Simulation summary

[SCAN+rVV10] WNi2Si3 (Pmc21): density of states N(E) averaged over approximately EF ± 0.4 eV = 0.232 states/eV per atom
[LC-ωPBE] Bi2SO5 (P1), at 5 GPa: theoretical smallest direct gap = 9.367 eV
[PET-OMAD-S (machine-learned potential)] Cu3Ti-type Cu3Sn, [010] axis strained uniaxially by -1.2%: volume per atom = 13.7 Å³/atom; vs expt.: unstrained Cu3Sn (Pmmn): volume 14.05 Å³/atom (diffraction)
[HSE] ordered NiGe0.5Si0.5 (P2_1): theoretical Eg = 0.00 eV
[PET-OMat-S (machine-learned potential)] La6GeTe3S2 (C2/m), [010] axis strained uniaxially by -1.2%: volume per atom = 30.4 Å³/atom
[rev-vdW-DF2] PdSnSe4 (C2/m), starting from the C2/m structure: lowest Γ-point phonon frequency excluding acoustic modes (imaginary reported as negative) = 76.64 1/cm
[r²SCAN+D3(BJ)-ATM] C5H4N2O3S2 (P-1): directional harmonic mean hole mass ⟨1/mh*⟩⁻¹ = 1.883 m0
[PET-OMat-S (machine-learned potential)] CoRh (Pnma): lowest Γ-point phonon frequency excluding acoustic modes (imaginary reported as negative) = 112.8 1/cm
[GGA-PBEsol] nickel tungstate (NiWO4) (P2/c) (remark: doubtful): directional harmonic mean hole mass ⟨1/mh*⟩⁻¹ = 1.594 m0
[r²SCAN] Lu2NO (Imma): density of states N(E) averaged over approximately EF ± 0.4 eV = 0.216 states/eV per atom, ΔE vs. R-3m order = 15.73 meV/atom
[LDA] tausonite (STO), strained +4.5% in shear between [001] and [110]: electron effective mass m* = 0.51 m0; vs expt.: SrTiO3 (Pm-3m): electron mass 1.5 mₑ (a cyclotron mass, at a low temperature, by quantum oscillations, on electron-doped single crystals)
[PBEsol+DMFT] MnSeSN3Cl2 (P-1): largest paramagnetic-state d-shell local moment at long times = 2.329 μB, largest instantaneous d-shell moment m_inst = 2.708 μB